DFT results

With r2SCAN meta-GGA, we obtain for triclinic Be2AsP7 (space group P1) a lowest optical phonon at the zone centre (negative if imaginary) of 139.7 cm⁻¹.

With vdW-DF, we obtain for hexagonal RbCuSe (space group P-6m2) a computed smallest direct gap of 0.302 eV.

Calculations on tetragonal HfGeAs (space group P4/nmm) with MACE-MPA-0 (machine-learned potential) yield a shear modulus (Hill average) of 58.63 GPa, a Young's modulus (Hill average) of 151.3 GPa, an elastic constant C11 of 209.3 GPa, an elastic constant C12 of 79.01 GPa, an elastic constant C13 of 72.20 GPa and an elastic constant C33 of 217.2 GPa.

With optPBE-vdW, we obtain for tetragonal LaYCu2 (space group P4/mmm) (remark: doubtful) a mean Fermi velocity of 4.179 10⁵ m/s.

Calculations on monoclinic In2Ga2AlAs4P (space group Cm) with MACE-MPA-0+D3(BJ) (machine-learned potential) yield a volume of 24.5 Å³ per atom.

Calculations on hexagonal Sc3RuGa3Ge2 (space group P-62m) with r2SCAN meta-GGA yield a volume of 17.4 Å³ per atom.

Calculations on monoclinic strontium pyroniobate (Sr2Nb2O7) (space group C2/m) with HSE06 hybrid DFT yield a volume of 17.8 Å³ per atom. As measured, Sr2Nb2O7 (Cmc21) has a volume of 13.58 Å³/atom (diffraction).

Calculations on WCo (space group P4/mmm) with OFR2 yield a density of states within about 0.2 eV of the Fermi level of 0.553 states/eV per atom and a mean Fermi velocity of 5.613 10⁵ m/s.

Calculations on orthorhombic TlInS (space group Cmcm) (-0.8% biaxial strain in the (001) plane) with HSE06 hybrid DFT yield a computed band gap of 0.00 eV.

With DFT (PBEsol), we obtain for rock salt cadmium selenide (at 0.5 GPa) a computed band gap of 0.00 eV. As measured, CdSe (phase not stated) at ambient pressure has a band gap of 1.74 eV (direct, approximate).

Calculations on monoclinic ZnSiAsSb (space group Cc) with r2SCAN meta-GGA yield a formation energy of -0.13 eV per atom.

Calculations on trigonal ZnSbP (space group P3m1) with rVV10 yield a lowest optical phonon at the zone centre (negative if imaginary) of 68.27 cm⁻¹.

With optB88-vdW, we obtain for hexagonal Nb4SnC2P (space group P-6m2) a formation energy of -0.69 eV per atom.

Calculations on rock salt tin selenide (space group Fm-3m) (-4.5% uniaxial strain along [111]) with r2SCAN meta-GGA yield a computed band gap of 0.00 eV. When unstrained SnSe (Pnma) is measured, the band gap is 0.9 eV (indirect).

Calculations on monoclinic ZnInGaSnN4 (space group Pm) with HSE06 hybrid DFT yield a computed band gap of 0.68 eV.

With r2SCAN meta-GGA, we obtain for Sr2AuO2Br (space group R-3m) a lattice constant a of 4.072 Å, a lattice constant c of 29.07 Å, a density of 5.778 g/cm³ and a mean distance to the nearest neighbour of 2.355 Å.

With HSE06 hybrid DFT, we obtain for rhombohedral YNi2Ga (space group R-3m) an elastic constant C13 of 58.17 GPa, an elastic constant C33 of 121.3 GPa, an elastic constant C44 of 31.87 GPa, a Poisson's ratio (Hill average) of 0.306, a longitudinal speed of sound in a polycrystal of 4.761 km/s and a transverse speed of sound in a polycrystal of 2.519 km/s.

With r2SCAN meta-GGA, we obtain for monoclinic FeIrRh3 (space group Cm) (remark: not the ground state) a net magnetic moment of 0.80 μB per atom.

Calculations on trigonal In2GaTe2Se (space group P-3m1) with DFT-LDA (remark: doubtful) yield a density of states within about 0.2 eV of the Fermi level of 0.383 states/eV per atom.

Calculations on hexagonal La2ZnNiSb2 (space group P-6m2) with DFT (PBEsol) yield an elastic constant C33 of 97.06 GPa, an elastic constant C44 of 51.21 GPa, a Drude plasma energy (mean over directions) of 3.047 eV, a Drude plasma energy (in the basal plane) of 3.609 eV, a Drude plasma energy (along c) of 1.340 eV and a resistivity times mean free path, ρλ (mean over directions) of 19.73 10⁻¹⁶ Ω m².

Calculations on tetragonal SrPtGa2Si (space group I4mm) with DFT (PBEsol) yield a resistivity at 300 K of 19.7 μΩ cm.

With HISS, we obtain for tetragonal Ge5Si3 (space group P-4m2) a computed smallest direct gap of 1.316 eV.

Calculations on rhombohedral CaPdAuZn (space group R3m) (on the lattice of CaPdCuZn) with WC yield a computed band gap of 0.00 eV.

With PBEsol+DMFT, we obtain for kesterite-type copper manganese tin sulfide (on the lattice of Cu2MgSnS4) a largest lasting moment of a d shell in the paramagnet of 4.415 μB and a largest instantaneous moment of a d shell of 4.467 μB.